The (11-20) face of hexagonal tantalum niobium indium carbide (TaNbInC) [P-6m2, no. 187] (6.3 Å thin film) was studied in PBEsol, where its WF equals 3.86 eV.
Within HSE06, BaMgIn3Ga [P3m1] is found to have a computed bandgap of 0.00 eV.
the monoclinic As2 Ba1 P1(001) surface [C2/m, no. 12] (4.5 Å thin film) was studied in PET-OMat-S (machine-learned potential), where its surface energy σ equals 0.30 J/m^2.
Within HSE06, chalcopyrite silver aluminum telluride is found to have a computed maximum bandgap in the neighbourhood of the Fermi energy of 2.112 eV and a computed HOMO-LUMO gap of 2.112 eV. Experiment gives AgAlTe2 (I-42d) a band gap of 2.3 eV.
Within r²SCAN, orthorhombic scandium titanium nitride (ScTiN) [Pnma, no. 62] is found to have an a-axis lattice constant of 5.339 Å, a unit-cell parameter b of 3.156 Å, a c-axis lattice parameter of 10.16 Å, a density of 4.144 g/cc, an avg. NN distance rNN of 2.097 Å and a smallest interatomic separation of 2.049 Å.
Within PBEsol, a neutral Tl vacancy in DyTl [Pm-3m] (32-atom cell, Tl-rich) (remark: doubtful: the cells may be in different spin or electronic states, so their differences needn't come from the stated change) is found to have a formation energy of -0.42 eV.
Within PBEsol, the (10-10) face of trigonal Nb₃W₂Mo₄ intermetallic [P-3m1, no. 164] (15.5 Å thin film) is found to have a WF of 4.00 eV.
Within HSEsol, Cu substituting for Pt (next to 2 Mo, 6 Ni and 4 Pt) in MoPt6Ni5 [Cmmm] (1 in 18) (remark: doubtful: the cells may be in different spin or electronic states, so their differences needn't come from the stated change) is found to have a DOS near EF (about ±0.4 eV) of 0.398 states/eV per atom, a spin polarization near EF of -12.13 %, a total spin moment per cell of 15.51 Bohr magnetons and a maximum local spin moment of 1.298 Bohr magnetons.
The point defect Y_Sc (6-fold site) in hexagonal scandium zinc nitride (Sc₄ZnN₃) [P6₃/mmc, no. 194] (Y doping level: 12.5%) was studied in r2SCAN+SOC, where its DOS near EF (about ±0.4 eV) equals 0.378 states/eV per atom.
The neutral point defect Va_Mo (next to 8 V) in rhombohedral V₄Mo₃ intermetallic [R-3m, no. 166] (vanadium-rich, 28 atoms/cell) was studied in HSE06 (remark: doubtful: it includes the strain energy of another functional's geometry), where its formation energy equals 3.42 eV.
Within PBEsol, the (110) face of cubic YRhPdZn intermetallic [F-43m, no. 216] (6.8 Å thin film) is found to have a surface energy σ of 1.28 J/m^2.
Mo substituting for W (next to 2 S and 4 Se) in TaW3S5Se3 [Pm] (1 in 6) was studied in r2SCAN+D3(BJ), where its DOS near EF (about ±0.4 eV) equals 0.217 states/eV per atom.
tetragonal CoCu₈ intermetallic [I4/mmm, no. 139] was studied in HSE12s, where its DOS near EF (about ±0.2 eV) equals 0.228 states/eV per atom, its spin polarization near EF equals -4.15 % and its maximum local spin moment equals 2.018 Bohr magnetons.
The neutral point defect Zr_Ti in trigonal zirconium titanium sulfide (Zr₂TiS₆) [P-3m1, no. 164] (36-atom simulation cell, with respect to the elemental phases) was studied in rVV10, where its formation energy equals -0.97 eV.
The (110) face of cubic WCr intermetallic [Pm-3m, no. 221] (6.4 Å thin film) was studied in PBEsol, where its surface energy σ equals 3.60 J/m^2.
The (010) face of monoclinic palladium selenide (Pd₅Se₄) [P2₁/c, no. 14] (9.2 Å thin film) was studied in PET-OMAD-S (machine-learned potential), where its surface energy σ equals 0.88 J/m^2.